compound & space group & case & functional & remark & computed bandgap [eV] & lab value \\
\hline
WMoSe3Te & P3m1, No. 156 & [1-100] axis strained uniaxially by -4.5% & rev-vdW-DF2 & - & 0.49 & - \\
GeSi2P4 & P2_1/m, No. 11 & biaxially strained by +1.2% in the (100) plane & GGA-PBE & - & 0.00 & - \\
Sc3AlO6 & R3, No. 146 & cell parameters taken from Ga3AlO6 & LDA & - & 4.64 & - \\
YInAl2N4 & C2/m, No. 12 & - & PBE0 & - & 3.81 & - \\
ordered Si0.125Ge0.875 & Pmm2, No. 25 & biaxially strained by +0.5% in the (001) plane & GFN1-xTB (tight binding) & - & 0.00 & - \\
K2HfWF12 & Cmmm, No. 65 & - & PBE0@PBE & - & 5.44 & - \\
W2MoO9 & P4/mmm, No. 123 & at 3 gigapascals & GGA-PBE & - & 0.00 & - \\
ordered Ga0.625Al0.375N & Cm, No. 8 & biaxially strained by -2.4% in the (001) plane & HSE06@PBE & - & 3.97 & - \\
TaO2H & P4/mmm, No. 123 & cell parameters taken from TaO2F & WC & - & 1.55 & - \\
SnSiO4 & P21 & - & GGA-PBE & - & 3.00 & - \\
BaY2Zr & P-6m2, No. 187 & [1-100] axis strained uniaxially by +1% & r²SCAN & - & 0.00 & - \\
SbNbC2 & - & sheet & LDA+U & - & 0.72 & - \\
θ-Ni2Si & P6_3/mmc, No. 194 & at 15 gigapascals & GGA-PBE & - & 0.00 & Ni2Si (Pnma) at ambient pressure: band gap 0 eV (metallic, no gap) \\
Sr2ZrRuO6 & I4/m & -4.5% biaxial strain in the (001) plane, other dimensions held & HSE & doubtful: the run may have ended in a false, metastable or unconverged electronic or spin state & 0.00 & - \\
Mo2VReS8 & P-6m2, No. 187 & - & LDA & - & 0.00 & - \\
ZrSiO4 & R-3m, No. 166 & at 4 gigapascals & HSE06@PBE & - & 5.32 & ZrSiO4 (phase not stated) at ambient pressure: band gap 6.5 eV (approximate) \\
alpha-BeBr2 & - & - & PBE0@PBE & - & 7.28 & - \\
SnBiSbTe4 & - & sheet & HSE06@PBE & - & 0.93 & - \\
NaMnAs & P4/nmm & -2.4% biaxial strain in the (110) plane & TASK & - & 1.29 & - \\
NbReP & Pnma, No. 62 & cell parameters taken from NbMnP & GGA-PBE & - & 0.00 & - \\
NaPF6 & Fm-3m, No. 225 & - & GLLB-SC & - & 13.20 & - \\
IrPt3 & P4/mmm, No. 123 & +2.4% [100]/[001] shear strain & r²SCAN & - & 0.00 & - \\
HgZnSe2 & P3m1 & at 3 GPa & r²SCAN & doubtful: the gap is so narrow that the bands may be crossed or inverted & 0.14 & - \\
wurtzite GaN & P63mc & -2% biaxial strain in the (0001) plane & PBE0@PBE & - & 3.98 & unstrained GaN (P63mc): band gap 3.44 eV (direct) \\
ordered Sn0.75Ge0.25 & C2/m, No. 12 & [100] axis strained uniaxially by -1.5% & GGA-PBEsol & - & 0.00 & - \\
AgCu5I6 & Pm, No. 6 & [010] axis strained uniaxially by -0.75% & HSE06+D3(BJ) & - & 2.50 & - \\
Ga3AlN4 & P3m1 & - & HSE & - & 3.68 & Ga3AlN4 (alloy, P63mc): band gap 3.95 eV (film, 106 nm, 300 K, spectroscopic ellipsometry) \\
GeS & - & sheet & WC & - & 1.30 & - \\
PbSnS2 & P21/m & - & HSE06@PBE & - & 1.09 & PbSnS2 (Pnma): optical gap 1.05 eV \\
Sr2HfZrO6 & P4/mcc, No. 124 & - & PBE0 & - & 6.20 & - \\
K2NaAlF6 & Fm-3m, No. 225 & biaxially strained by +2% in the (110) plane & HSE06@PBE & - & 9.20 & - \\
ordered CdS0.5Se0.5 & C2/m, No. 12 & biaxially strained by +1.5% in the (100) plane & revPBE+D3(BJ) & - & 0.39 & - \\